| Formula | Space group | System | Method | Remark | Result | measured |
|---|---|---|---|---|---|---|
| LaKTe2 | R-3m, rhombohedral | - | PBE | - | volume 39.7 Å³ per atom | volume = 38.36 Å³/atom (diffraction) |
| ordered CdSe0.5Te0.5 | R3m, rhombohedral | - | LDA | doubtful: the gap is so narrow that the bands may be crossed or inverted | computed band gap 0.08 eV | - |
| RhSBr | Pmmn, orthorhombic | - | rev-vdW-DF2 | - | computed band gap 0.00 eV | - |
| B6O | R-3m, rhombohedral | +0.8% uniaxial deformation along [1-100] | r²SCAN+rVV10 | - | energy relative to the unstrained cell 0.780 meV/atom; uniaxial stress, positive in tension 4.612 GPa | - |
| SnTiSr2O6 | P4/mmm, tetragonal | - | MACE-MPA-0 (machine-learned potential) | - | lowest optical phonon at the zone centre (negative if imaginary) -212.1 cm⁻¹ | - |
| cubic perovskite SnPbO3 | - | - | PBE0@PBE | - | computed smallest direct gap 4.538 eV | SnPbO3 (Fd-3m): band gap = 2.8 eV (powder, UV-vis diffuse reflectance) |
| Nb2AsP | Pc | -3% biaxial strain in the (001) plane | PBEsol | - | volume 15.9 Å³ per atom | - |
| Ni6PtIrSi8 | Pm, monoclinic | ε_biax = -1.2% in the (001) plane | PBEsol | - | density of states within about 0.4 eV of the Fermi level 0.283 states/eV per atom; energy relative to the unstrained cell 3.715 meV/atom; mean in-plane stress, positive in tension -3.887 GPa | - |
| Sn2Mn5Ti | Amm2, orthorhombic | - | PET-OMat-S (machine-learned potential) | - | bulk modulus 65 GPa | - |
| MoSiC2 | P-4m2 | +3% biaxial strain in the (001) plane, other dimensions held | WC | - | density of states within about 0.2 eV of the Fermi level 0.659 states/eV per atom; mean Fermi velocity 3.998 10⁵ m/s | - |
| MnZnSe2 | P3m1 | -1.6% biaxial strain in the (11-20) plane | MACE-MPA-0 (machine-learned potential) | - | volume 24.6 Å³ per atom | - |
| Sn5Si3C2 | Cm | - | r2SCAN | - | mean distance from the Sn site to its first shell of neighbours 2.838 Å | - |
| Cu4NH | P-43m, cubic | ε_biax = +2.4% in the (001) plane | PET-OMat-S (machine-learned potential) | - | lowest optical phonon at the zone centre (negative if imaginary) 53.18 cm⁻¹ | - |
| SnBaO2S | P4/mmm, tetragonal | - | PBE | doubtful | density of states within about 0.2 eV of the Fermi level 0.093 states/eV per atom | - |
| spinel Sn3N4 | Fd-3m | - | PBEsol | - | computed band gap 0.49 eV | band gap = 1.6 eV (powder, soft X-ray absorption and emission spectroscopy) |
| MoNaS3 | Pm-3m, cubic | at a pressure of 6 GPa | PBE | - | volume 20.0 Å³ per atom | - |
| ordered W0.5Mo0.5O3 | Pmm2, orthorhombic | - | SevenNet-0 (machine-learned potential) | - | volume 14.5 Å³ per atom | - |
| Ni3Pd2 | C2/m, monoclinic | antiferromagnetic order between adjacent (010) planes | PBE | doubtful | density of states within about 0.4 eV of the Fermi level 1.957 states/eV per atom | - |
| AgNi | R-3m, rhombohedral | at a pressure of 1.5 GPa | PBEsol | without LO-TO splitting | highest zone-center phonon frequency 256 cm⁻¹ | - |
| wurtzite ZnO | - | - | HSE06@PBE | - | computed band gap 2.66 eV | band gap = 3.37 eV (powder, 10 K, photoluminescence) |
| BN | P-6m2, hexagonal | - | rev-vdW-DF2 | - | density 3.488 g/cm³; mean distance to the nearest neighbour 1.812 Å; lattice constant a 2.472 Å; lattice constant c 2.232 Å; shortest distance from B to another atom 1.812 Å | BN (zincblende, F-43m): density = 3.45 g/cm³ (experimental, not X-ray) |
| Co4ErAs12 | Im-3, cubic | - | PBE | - | volume 17.2 Å³ per atom | - |
| Co5Ir3 | Cmm2, orthorhombic | - | PW91 | - | net magnetic moment 0.74 μB per atom | - |
| ZnGe2Sn3O6 | P4mm, tetragonal | - | r2SCAN | - | computed smallest direct gap 1.517 eV | - |